First-principles data

B1 Sn3 Zr5 [P6₃/mcm], neutral zirconium vacancy (17-fold site), 36-atom supercell by HSE06 → near-Fermi-level density of states (DOS, window half-width ≈ 0.4 eV) 0.512 states/eV per atom
Ag3 Au1 In4 O8 [R3̄m] by OFR2 (remark: doubtful: it includes the strain energy of another functional's geometry) → excess enthalpy over a mechanical mixture of R3̄m AgInO₂ and R3̄m AuInO₂ -9.221 meV/atom
Bi1 O8 Sb1 Sc2 [Cmmm], (010) surface plane, film thickness 6.9 Å by HSE06 → ionization energy 8.62 eV
Al4 As3 In1 Sb2 [Imm2], (100) surface plane, film thickness 8.4 Å by HSE06 → mean distance to the closest neighbouring atom 2.528 Å, film thickness measured between the outermost atomic centers 7.198 Å, smallest interatomic separation 2.427 Å
TaWGeSi3 [P4mm], neutral W-on-Ta antisite, 24-atom cell, from the pure elements by TM (remark: doubtful: it includes the strain energy of another functional's geometry) → defect formation energy 0.37 eV
Mn2Co2SiGe [P-6m2], (11-20) surface, 6.0 Å film by MACE-MPA-0 (machine-learned potential) → surface energy 1.75 J/m²
Ca1 La1 O6 Ti2 [R32], neutral calcium-on-lanthanum antisite defect, 40-atom supercell by PBEsol → near-Fermi-level density of states (DOS, window half-width ≈ 0.4 eV) 0.249 states/eV per atom
YScO3 [Imma] by HSE06 → calculated largest energy gap near the Fermi level 5.221 eV, calculated HOMO-LUMO energy gap ΔEHL 5.221 eV; vs observed: YScO3 (amorphous): band gap 6.0 eV (film)
C1 Hf1 Ti2 [Cmmm], (100) surface plane, film thickness 4.6 Å by LDA (remark: doubtful: it includes the strain energy of another functional's geometry) → surface energy 2.10 J/m²
Bi2 S4 Sb4 Te5 [Cm], free-standing 2D crystal, layer count 1 by rVV10 → hole effective mass mh* harmonically averaged over directions 0.316 m₀
Ir2 Rh1 [P3̄m1], (0001) surface plane, film thickness 13.2 Å by r2SCAN → electron work function 5.53 eV
Ga5 In3 S4 Se4 [Pm], free-standing 2D crystal, layer count 2 by HSE06+D3(BJ) (remark: doubtful) → electron affinity (EA) 3.87 eV
Ca3 Ga1 Mg2 [Cmmm] by r2SCAN+SOC (remark: doubtful: it includes the strain energy of another functional's geometry) → formation energy from the elements -0.22 eV atom⁻¹
Co2 Hf3 Si4 [C2/m] by MACE-MPA-0 (machine-learned potential) → average volume per atom 15.0 Å3/atom
Cu2 P2 Sn1 [P3̄m1], (101̄1) surface plane, film thickness 8.8 Å by r2SCAN+D3(BJ) → electron work function 4.49 eV
Ir5 Pt1 [Cmmm], (010) surface plane, film thickness 5.8 Å by PBEsol → electron work function 5.63 eV
ceria (CeO₂) [Fm3̄m], (111) surface plane, film thickness 6.2 Å by TASK → ionization energy 6.28 eV; vs observed: CeO2 (Fm-3m): ionisation energy 7.55 eV (film, (111) face, photoelectron spectroscopy)
Ca2Ag [I4/mmm], (100) surface, 9.2 Å film by MACE-MPA-0 (machine-learned potential) → surface energy 0.60 J/m²
Bi1 I6 Na2 Tl1 [R3], neutral thallium-on-sodium antisite defect (site 2 of 2), 30-site supercell, all Δμ = 0 relative to the elemental phases by PBEsol → defect formation energy 1.37 eV
Se4 Ti1 Zr1 [P2/m], antimony atom occupying a titanium lattice site, 1 out of 4 by HSE06+D3(BJ) (remark: doubtful: it includes the strain energy of another functional's geometry) → substitution energy E_sub 3.66 eV
Cu2 Li1 Sb1 Se4 [I4̄2m], magnesium atom occupying an antimony lattice site, 1 out of 4 by BLYP → calculated HOMO-LUMO energy gap ΔEHL 0.000 eV
Ge1 Mn4 S8 [F4̄3m] by HSE06 → net magnetic moment μ 1.22 μ_B/atom
Se2 Te1 Zn3 [I4̄m2], sulfur atom occupying a selenium lattice site, 1 out of 10 by r2SCAN → a 4.109 Å, c 17.32 Å, mean dopant–neighbour distance over the 4 closest atoms 2.377 Å, change in average atomic volume -0.954 %
As4 In5 Sb1 [Cm], neutral indium vacancy (next to 4 As), 30-atom supercell by vdW-DF-C09 (remark: doubtful) → net spin magnetisation per cell 0.005 μ_B, largest atomic spin magnetic moment 0.001 μ_B
Cd3 Mg2 Se2 Te3 [Imm2] by HSE06 → a 4.497 Å, unit-cell edge length b 4.501 Å, c 31.56 Å, theoretical density 4.817 g/cm^3, mean distance to the closest neighbouring atom 2.716 Å, smallest interatomic separation 2.617 Å
Cu2 Y3 [Cmmm], (100) surface plane, film thickness 6.6 Å by HSE06 (remark: doubtful: it includes the strain energy of another functional's geometry) → surface energy 1.14 J/m²
Al2 Ir2 Mg1 Ni1 Zr3 [Amm2] by r2SCAN → near-Fermi-level density of states (DOS, window half-width ≈ 0.4 eV) 0.601 states/eV per atom
Ga3 In3 Se1 Te5 [Cm], free-standing 2D crystal, layer count 1 by r2SCAN+D4 (remark: doubtful) → electron affinity (EA) 3.60 eV
Ag2 Br4 Pb1 [C2/m], (110) surface plane, film thickness 4.2 Å by SG4 → ionization energy 6.11 eV
Br2 Cl1 Y1 [C2/m], selenium atom occupying a bromine lattice site, 1 out of 16 by r2SCAN+D3(BJ) → a 7.101 Å, unit-cell edge length b 11.98 Å, c 6.734 Å, mean dopant–neighbour distance over the 2 closest atoms 2.852 Å, change in average atomic volume -0.680 %
Al3 Fe2 Si1 [Fd3̄m], germanium atom occupying an aluminum lattice site, 1 out of 12 by optB86b-vdW → near-Fermi-level density of states (DOS, window half-width ≈ 0.4 eV) 0.577 states/eV per atom
In4 Ir1 Pt1 Sc2 [Amm2], neutral scandium vacancy (next to 2 Ir), 24-site supercell, all Δμ = 0 relative to the elemental phases by rMS-RPBEl (remark: doubtful: it includes the strain energy of another functional's geometry) → defect formation energy 2.85 eV